First-principles data

formula; symmetry; system; theory; remark; E_vac − E_VBM [eV]; expt.
Sb4SeTe5; No. 12; 2D form, layer number N = 1; HSEsol; -; 5.24; -
boron phosphide; No. 194; 2D form, layer count 3; rev-vdW-DF2; -; 5.33; -
SiGe; No. 187; (11-20) surface plane, 5.9 Å layer with hydrogen surface passivation; r2SCAN meta-GGA; -; 5.23; -
Sc2GeHfO7; No. 8; (010) surface plane, 4.4 Å thick layer; DFT (PBEsol); -; 5.81; -
RbYS2; No. 166; (11-20) surface plane, 8.2 Å thick layer; LAK; -; 4.80; -
Si3GeSn2; No. 44; (100) surface plane, 8.3 Å layer with hydrogen surface passivation; RPBE; -; 4.43; -
zircon-type YAsO4; I41/amd; (110) surface, 10.0 Å film; DFT-LDA; -; 7.88; -
Ag3Br2I; No. 139; (110) surface plane, 5.8 Å thick layer; PBE+D3; -; 5.48; -
PdTa2N3Br3; Cm; sheet, 1 layer; DFT-LDA; doubtful; 6.38; -
Be3ZnS2Se2; No. 160; (11-20) surface plane, 3.6 Å thick layer; WC; -; 6.62; -
wurtzite gallium nitride; -; (10-10) surface plane, 13.8 Å thick layer; DFT (PBE); -; 5.68; "GaN (P63mc): ionisation energy 7.5 eV (p-type; sum of electron affinity and band gap)"
MoPBr; No. 160; 2D form, layer number N = 1; PBE+D3(BJ); doubtful; 3.43; -
HfTiO4; P21; (001) surface, 5.0 Å film; DFT (PBEsol); -; 4.64; -
mercuric sulfate; No. 31; (100) surface plane, 6.6 Å thick layer; r2SCAN meta-GGA; -; 7.76; -
magnesium tin nitride; No. 187; (11-20) surface plane, 3.7 Å thick layer; DFT (PBE); -; 4.77; -
rocksalt aluminum nitride; -; (110) surface plane, 7.2 Å thick layer; PBE+D3(BJ); -; 4.43; AlN (P63mc): ionisation energy 9.5 eV (air-exposed epitaxial film, unchanged after sputter and anneal, synchrotron ARUPS)
Ga2SeS; -; neutral V_Ga center (next to 1 Ga, 2 S and 1 Se) in a sheet, supercell of 36 atoms; PBE+D3; doubtful; 5.74; -
GaAl4P5; R3m; (11-20) surface, 3.9 Å film; PBE+D4; -; 6.23; -
PbSnO2; Imma; (110) surface, 7.9 Å film; HSE06@PBE; -; 5.12; -
calcium chloride; -; (001) slab, approximately 10 Å thick, with Ba on the outermost Ca sites; DFT-LDA; -; 5.56; -
LaAgO2; No. 194; (11-20) surface plane, 7.7 Å thick layer; DFT (PBE); -; 4.31; -
galena (lead(II) sulfide); -; (001) surface plane, 12.0 Å thick layer; DFT (PBEsol); -; 4.58; PbS (Fm-3m): ionisation energy 5 eV (photoemission threshold)
LaAlO3; I4/mcm; (100) surface, 8.1 Å film; DFT-LDA; -; 6.55; -
t-hafnia; -; (100) surface plane, 10.8 Å thick layer; r2SCAN meta-GGA; doubtful: the cells may differ in a second way, such as a distortion that only some of them made, so their differences needn't come from the stated change; 6.05; -
alpha-quartz germania; No. 152; (0001) surface plane, 5.8 Å thick layer; DFT-LDA; -; 8.18; -
Mg2PBr; No. 160; (11-20) surface plane, 16.9 Å thick layer; DFT (PBE); -; 5.03; -
PbSiC2; No. 160; (11-20) surface plane, 3.4 Å thick layer; DFT (PBEsol); -; 4.80; -
chalcopyrite silver gallium telluride; -; (110) surface plane, 4.4 Å thick layer; HSE06@PBE; -; 6.02; -
rutile SnO2; P42/mnm; (110) surface, 10.2 Å film; revPBE+D3(BJ); -; 7.11; SnO2 (rutile, P42/mnm): ionisation energy 8.5 eV
HfSn3Se8; No. 10; 2D form, layer count 2; PBE+D3(BJ); -; 5.77; -
CrAsBr; No. 156; 2D form, layer number N = 1; rev-vdW-DF2; doubtful; 5.54; -
GaAlN2; No. 160; (11-20) surface plane, 9.4 Å thick layer; HSEsol; -; 6.49; -